Calculated properties

DFT-r2SCAN run on AgNO3 (Pnma) finished: volume = 13.1 Å³ per atom [expt.: AgNO3 (Pbca): volume = 12.97 Å³/atom (diffraction)]
DFT-r2SCAN run on Eu2GeO4 (P2_1) finished: volume = 15.8 Å³ per atom
DFT-r2SCAN run on RuScMg2O6 (P-1) finished: volume = 10.9 Å³ per atom
DFT-PBE run on Fe2Y (P6_3/mmc) finished: volume = 16.2 Å³ per atom
DFT-r2SCAN run on Fe2ZnAl5 (Pnnm), no spin finished: volume = 15.2 Å³ per atom
r2SCAN+rVV10 run on ReVO6 (R3) finished: volume = 11.7 Å³ per atom
r2SCAN+rVV10 run on CdMg2F6 (R-3) finished: volume = 11.7 Å³ per atom
DFT-r2SCAN run on Ti4PdCd (P4/mmm) finished: volume = 17.1 Å³ per atom
DFT-r2SCAN run on CsReO4 (Pnma) finished: volume = 20.6 Å³ per atom
r2SCAN+rVV10 run on YAgCl6 (C2) finished: volume = 27.8 Å³ per atom
DFT-r2SCAN run on NaAuSb (Pnma) finished: volume = 23.6 Å³ per atom
DFT-r2SCAN run on NaBiF4 (P-6) finished: volume = 13.1 Å³ per atom
DFT-r2SCAN run on AlCu3TiSc (R3m) finished: volume = 14.8 Å³ per atom
DFT-r2SCAN run on Re3N (P-6m2) finished: volume = 12.2 Å³ per atom
DFT-PBE run on Nb3C7 (Pmmm) finished: volume = 13.3 Å³ per atom
DFT-r2SCAN run on VPS (Pmn2_1) finished: volume = 16.5 Å³ per atom
DFT-PBE run on PN2H (P2_12_12_1) finished: volume = 10.0 Å³ per atom
r2SCANh run on In3Hf4Ta3O20 (P-1) finished: volume = 12.1 Å³ per atom
r2SCAN+D4 run on Au2HgO2 (P4_12_12) finished: volume = 16.3 Å³ per atom
r2SCAN+U run on Co2Rb3O5 (Cm) finished: volume = 22.1 Å³ per atom
r2SCAN+rVV10 run on AgBO2 (P21/c) finished: volume = 12.3 Å³ per atom
DFT-r2SCAN run on Ir3U2Si5 (Ibam) finished: volume = 16.8 Å³ per atom
DFT-PBE run on Al4TiZr2Si3 (Amm2) finished: volume = 16.6 Å³ per atom
r2SCAN+U run on FeInCrF6 (I-4m2) finished: volume = 14.5 Å³ per atom
DFT-PBE run on GaTeBr (P2_1/c) finished: volume = 36.9 Å³ per atom
DFT-HSE06 run on GdSr2NaTe4 (I4/mmm) finished: volume = 35.3 Å³ per atom
DFT-HSE06 run on TiNi2Mg4O8 (I4/mmm) finished: volume = 9.9 Å³ per atom
r2SCAN+rVV10 run on TaI3Br (C2) finished: volume = 34.9 Å³ per atom
r2SCAN+rVV10 run on Tl3CsCl4 (P4/mmm) finished: volume = 28.9 Å³ per atom
DFT-r2SCAN run on Fe3GaTe2 (P63/mmc) finished: volume = 20.6 Å³ per atom
DFT-r2SCAN run on Al9Fe8Nb3 (P4/mmm) finished: volume = 13.6 Å³ per atom
DFT-r2SCAN run on MnKF5 (P4/mmm) finished: volume = 15.5 Å³ per atom